We ran HSE12s on GaInP2 (#26) and found that its calculated VBM–CBM gap is 1.89 eV. As measured, GaInP2 (phase not stated) has a band gap of 1.83 eV (p-type layer in tandem cell).
We ran HSE06 hybrid DFT on Al3SbAs2 (#44) and found that its calculated VBM–CBM gap is 1.69 eV.
When ZrSSe (#36) is calculated with r2SCAN+D3(BJ)-ATM, the calculated VBM–CBM gap is 1.00 eV. As measured, ZrSSe (alloy, P-3m1) has a band gap of 1.32 eV (optical absorption).
When a (110)-oriented surface of AlInZr2 (#123) (4.3 Å thick film) is calculated with DFT-LDA, the calculated VBM–CBM gap is 0.00 eV.
We ran r2SCAN+rVV10 on AgPt8 (#162) and found that its calculated VBM–CBM gap is 0.00 eV.
When KRb2At3 (#164) is calculated with HISS, the calculated VBM–CBM gap is 4.17 eV.
We ran HSE06 hybrid DFT on Sn4Al (#68) and found that its calculated VBM–CBM gap is 0.00 eV.
When K4ZnP2 (R-3m) is calculated with PBEsol+D3, the calculated VBM–CBM gap is 1.01 eV.